formula	space group	system	method	remark	result	observed
CaYPt4Sn2	P-6m2	neutral Pt vacancy (V_Pt) (next to 1 Ca, 4 Pt, 3 Sn and 3 Y), cell size N_atoms = 32	mBEEF	-	mean density of states in a window of roughly ±0.4 eV centred on E_F 0.481 states/eV per atom	-
In7As4Sb3	R3	Si substituting for As (Si_As) (site 2 of 2), 1/8 substitution	hybrid DFT (HSE06)	-	computed largest E_g near the Fermi energy 0.292 eV; computed occupied-unoccupied gap 0.000 eV	-
La4RhIn	C2/c	Hg substituting for In (Hg_In), 1/4 substitution	DFT (PBEsol)	-	substitution energy -0.04 eV	-
AgCuIn2Se4	I-42m	(100) surface plane, 5.9 Å thick film	hybrid DFT (HSE06)	-	computed VBM–CBM gap 1.28 eV	AgCuIn2Se4 (alloy, I-42d): band gap 1.14 eV (film, optical absorption)
SrCuSF	P4/nmm	(100) surface plane, 5.8 Å thick film	DFT (PBEsol)	-	computed direct band gap 1.315 eV	bulk SrCuSF (P4/nmm): band gap 3.1 eV
LaAuGa6	P4/mmm	-	hybrid DFT (HSE06)	doubtful: it includes the strain energy of another functional's geometry	heat of formation -0.47 eV/atom	-
Hf3RhCo2Al3	-	film with its surfaces parallel to the (10-10) planes, thickness t ≈ 12 Å (ordered-cell indices), Ti substitution at the outermost Hf sites	HISS	-	mean density of states in a window of roughly ±0.2 eV centred on E_F 0.394 states/eV per atom	-
PbTe2	Pa-3	(001) surface, 11.4 Å film	PET-OMat-S (machine-learned potential)	-	surface energy σ 0.16 J/m²	-
Sc3Pt2Au	P4/mmm	-	DFT (r2SCAN)	-	mean density of states in a window of roughly ±0.4 eV centred on E_F 0.587 states/eV per atom	-
gamma-SrRh2As2	-	(101) surface plane, 15.2 Å thick film	DFT (r2SCAN)	-	WF 4.23 eV	-
Ni3Cu4	C2/m	-	DFT (PBEsol)	-	volume per atom 10.9 Å3/atom	-
WC-type MoC	-	Cr substituting for Mo (Cr_Mo), 1/18 substitution	PET-OMat-S (machine-learned potential)	-	substitution energy 0.68 eV	-
Pd2Al	-	film with its surfaces parallel to the (001) planes, about 15 Å thick, with gold in place of the outermost palladium	DFT (PBEsol)	doubtful	mean density of states in a window of roughly ±0.2 eV centred on E_F 0.358 states/eV per atom	-
Ni2Al5	C2/c	(001) surface plane, 9.9 Å thick film	DFT (r2SCAN)	doubtful: it includes the strain energy of another functional's geometry	surface energy σ 1.72 J/m²	-
Ga6Te2Se3S	Cm	2D sheet, N = 2 layers	revTPSS	doubtful	CBM depth below vacuum 3.97 eV	-
NbGa	I41/amd	(001) surface, 9.8 Å film	DFT (PBEsol)	doubtful	WF 4.11 eV	-
Ir2Pt	I4/mmm	(100) surface plane, 9.6 Å thick film	MS-B86bl	-	WF 4.91 eV	-
SrCuO2	Cmcm	F substituting for O (F_O) (3-fold site), 1/16 substitution	DFT (PBEsol)	-	mean density of states in a window of roughly ±0.4 eV centred on E_F 0.217 states/eV per atom	-
chalcopyrite AgAlTe2	-	As substituting for Al (As_Al), 1/8 substitution	TASK	-	computed largest E_g near the Fermi energy 1.514 eV; computed occupied-unoccupied gap 1.514 eV	undoped AgAlTe2 (I-42d): band gap 2.27 eV (300 K, room-temperature measurement quoted from Tell et al.)
LaPtGa3	I4mm	-	hybrid DFT (HSE06)	doubtful: it includes the strain energy of another functional's geometry	heat of formation -0.96 eV/atom	-
Zr3Mn2Zn	P4/mmm	(101) surface plane, 12.1 Å thick film	DFT (PBEsol)	-	WF 3.64 eV	-
ZnCdGe2P2As2	C2	-	PET-OMAD-S (machine-learned potential)	-	transverse wave speed c_T in a polycrystalline solid 2.615 km s⁻¹; Debye temperature from elastic wave velocities 308.8 K	-
Zn2BiSbO6	R-3	F substituting for O, 1 in 18	DFT (r2SCAN)	-	substitution energy 0.26 eV	-
HfPdSn	P63mc	neutral Pd vacancy, 36-atom cell	DFT (PBEsol)	-	mean density of states in a window of roughly ±0.4 eV centred on E_F 0.292 states/eV per atom	-